First-principles data

When monoclinic AlCu3In2O6 (space group C2/m) is calculated with revPBE+D3 (remark: doubtful), the hole mass (harmonic mean over directions) is 5.115 m_e.
When zinc blende BP (uniaxially strained by +1.6% along [001]) is calculated with PBE+D3(BJ), the hole mass (harmonic mean over directions) is 0.281 m_e, the energy relative to the unstrained cell is 2.939 meV/atom and the uniaxial stress, positive in tension is 5.203 GPa.
When tetragonal CdCl4Tl2 (space group I4/mmm) (using the Cs2CdCl4 cell parameters) is calculated with vdW-DF2 (remark: doubtful), the hole mass (harmonic mean over directions) is 1.661 m_e.
We ran DFT (PBEsol) on tetragonal CsPS4Zn (space group I-4) (remark: doubtful) and found that its hole mass (harmonic mean over directions) is 1.342 m_e.
We ran DFT (PBEsol) on tetragonal ordered Ge0.5Si0.5O2 (space group I-4) (remark: doubtful) and found that its hole mass (harmonic mean over directions) is 5.117 m_e.
We ran DFT (PBEsol) on cubic Cl2Pb (space group Fm-3m) and found that its hole mass (harmonic mean over directions) is 1.315 m_e, its shear modulus (Hill average) is 12.83 GPa, its Young's modulus (Hill average) is 35.04 GPa, its elastic constant C11 is 74.51 GPa and its elastic constant C12 is 27.94 GPa. In the lab, Cl2Pb (orthorhombic, Pnma) shows a shear modulus of 10.24 GPa (single crystal, 298 K, isotropic Hill average from single-crystal elastic constants, Brillouin scattering).
When hexagonal AsBaLi (space group P-6m2) is calculated with WC, the hole mass (harmonic mean over directions) is 0.129 m_e.
When monoclinic Cu3GaO6Sc2 (space group C2/m) is calculated with DFT (PBEsol) (remark: doubtful), the hole mass (harmonic mean over directions) is 2.779 m_e.
We ran DFT (PBEsol) on cubic BAs (space group F-43m) (+1.5% biaxial strain in the (001) plane) and found that its hole mass (harmonic mean over directions) is 0.219 m_e, its energy relative to the unstrained cell is 5.695 meV/atom and its mean in-plane stress, positive in tension is 4.410 GPa.
We ran DFT (r2SCAN) on BN (space group F-43m) and found that its hole mass (harmonic mean over directions) is 0.502 m_e.
When SnSiO3 (space group R-3) is calculated with DFT (PBE), the hole mass (harmonic mean over directions) is 0.445 m_e.
When trigonal ordered Ga0.5Al0.5N (space group P3m1) is calculated with optB88-vdW, the hole mass (harmonic mean over directions) is 0.616 m_e.
When wurtzite TeZn (space group P63mc) is calculated with GLLB-SC, the hole mass (harmonic mean over directions) is 0.273 m_e. In the lab, TeZn (phase not stated) shows a hole mass of 0.6 m_e (300 K, zincblende and wurtzite not distinguished).
When monoclinic LaNb2O8Y (space group C2) is calculated with DFT (PBE) (remark: doubtful), the hole mass (harmonic mean over directions) is 1.764 m_e.
We ran RPBE on rhombohedral AsLiO3 (space group R-3c) (remark: doubtful) and found that its hole mass (harmonic mean over directions) is 3.610 m_e.
We ran DFT (LDA) on cubic CeO2 (at p = 10 GPa) and found that its hole mass (harmonic mean over directions) is 1.242 m_e.
We ran DFT (LDA) on GaAlP2 (space group R3m) and found that its hole mass (harmonic mean over directions) is 0.261 m_e.
When rutile HfO2 is calculated with DFT (PBEsol), the hole mass (harmonic mean over directions) is 1.941 m_e, the shear modulus (Hill average) is 105.9 GPa, the Young's modulus (Hill average) is 275.3 GPa, the elastic constant C11 is 283.3 GPa, the elastic constant C12 is 202.3 GPa and the elastic constant C13 is 157.3 GPa. In experiments on HfO2 (P21/c), the shear modulus is 109.2 GPa (powder, sonic resonance at room temperature). In experiments on HfO2 (phase not stated), the Young's modulus is 220 GPa.
When cubic B3InN4 (space group P-43m) ((001) in-plane biaxial strain of -0.75%) is calculated with GFN1-xTB (tight binding), the hole mass (harmonic mean over directions) is 1.094 m_e, the energy relative to the unstrained cell is 1.142 meV/atom and the mean in-plane stress, positive in tension is -2.989 GPa.
We ran DFT (LDA) on wurtzite AlN (space group P63mc) and found that its hole mass (harmonic mean over directions) is 0.675 m_e.
When sphalerite (SZn) (at p = 2.5 GPa) is calculated with DFT (PBE), the hole mass (harmonic mean over directions) is 0.369 m_e. As measured, SZn (zincblende, F-43m) at ambient pressure has a hole mass of 0.59 m_e (300 K).
We ran DFT (PBEsol) on tetragonal N3Rb (space group P4/mmm) and found that its hole mass (harmonic mean over directions) is 2.097 m_e, its shear modulus (Hill average) is 5.57 GPa, its Young's modulus (Hill average) is 15.32 GPa, its elastic constant C11 is 33.54 GPa and its elastic constant C12 is 6.94 GPa.
When tetragonal O2Zr (space group P42/nmc) (uniaxially strained by +3% along [110]) is calculated with mBJ (remark: doubtful), the hole mass (harmonic mean over directions) is 1.553 m_e.
When trigonal AlBP2 (space group P3m1) is calculated with WC, the hole mass (harmonic mean over directions) is 0.411 m_e.
We ran DFT (PBE) on antifluorite Rb2S (space group Fm-3m) ((001) in-plane biaxial strain of +1.6%) (remark: doubtful) and found that its hole mass (harmonic mean over directions) is 2.801 m_e.
When ScAuGe (space group F-43m) is calculated with DFT (PBEsol), the hole mass (harmonic mean over directions) is 0.240 m_e.
We ran DFT (PBEsol) on Al4Sb3As (space group R3m) and found that its hole mass (harmonic mean over directions) is 0.180 m_e, its shear modulus (Hill average) is 30.40 GPa, its Young's modulus (Hill average) is 77.42 GPa, its elastic constant C11 is 102.0 GPa and its elastic constant C12 is 35.98 GPa.
When rock-salt BaS (space group Fm-3m) (-2% biaxial strain in the (001) plane) is calculated with PBE+D3(BJ), the hole mass (harmonic mean over directions) is 0.537 m_e, the energy relative to the unstrained cell is 10.55 meV/atom and the mean in-plane stress, positive in tension is -2.625 GPa.
We ran DFT (PBEsol) on rhombohedral C2HfSi (space group R3m) (using the TiSiC2 cell parameters) and found that its hole mass (harmonic mean over directions) is 0.995 m_e.
We ran DFT (PBE) on trigonal AlN3ScY (space group P3m1) and found that its hole mass (harmonic mean over directions) is 0.420 m_e.
We ran DFT (PBEsol) on NaLi5Sb2 (space group P3m1) and found that its hole mass (harmonic mean over directions) is 0.423 m_e, its shear modulus (Hill average) is 20.83 GPa, its Young's modulus (Hill average) is 49.88 GPa, its highest zone-centre vibration of the computed cell is 386.7 cm⁻¹, its energy of mixing from Na3Sb and Li3Sb in the P63/mmc structure is 16.09 meV/atom and its Poisson's ratio (Hill average) is 0.198.
We ran vdW-DF-cx on cubic F2Sr ((110) in-plane biaxial strain of +1.5%) (remark: doubtful) and found that its hole mass (harmonic mean over directions) is 2.117 m_e.